Calculated properties

MACE-MPA-0 (machine-learned potential) run on HfTiB4 (space group Immm) finished: mean atomic volume = 9.3 Å³ per atom
r²SCAN-L run on half-Heusler titanium cobalt antimonide finished: mean atomic volume = 16.8 Å³ per atom
DFT-PBEsol run on MgZn5S4Se2 (space group P3m1, No. 156), ε_biax = -1% in the (0001) plane finished: mean atomic volume = 20.5 Å³ per atom
DFT (LDA) run on Ba2HfS4 (space group I4/mmm) finished: mean atomic volume = 26.1 Å³ per atom
DFT-PBEsol run on CsNaS (space group P42/mmc, No. 131) finished: mean atomic volume = 35.5 Å³ per atom; vs observed: CsNaS (P4/nmm): volume = 30.43 Å³/atom (diffraction)
BEEF-vdW run on InSnF5 (space group Immm, No. 71), ε_biax = -1.5% in the (001) plane finished: mean atomic volume = 21.5 Å³ per atom
MS-B86bl run on ZnHg3SeTe3 (space group R3m) finished: mean atomic volume = 32.2 Å³ per atom
HSEsol run on MoRu2Ni (space group P-6m2, No. 187), pressurized to 6 GPa finished: mean atomic volume = 12.7 Å³ per atom
r²SCAN+D3(BJ) run on Al2SnI6 (space group R3) finished: mean atomic volume = 41.0 Å³ per atom
SevenNet-0 (machine-learned potential) run on hexagonal perovskite barium nickel trioxide, -3% uniaxial deformation along [0001] finished: mean atomic volume = 13.4 Å³ per atom; vs observed: unstrained BaNiO3 (P63/mmc): volume = 13.20 Å³/atom (diffraction)
DFT (LDA) run on ordered TiSi0.5Ge0.5 (space group Cmmm, No. 65) finished: mean atomic volume = 14.5 Å³ per atom
DFT-HSE06 run on Pb3Si3Ge2 (space group Pmm2) finished: mean atomic volume = 27.7 Å³ per atom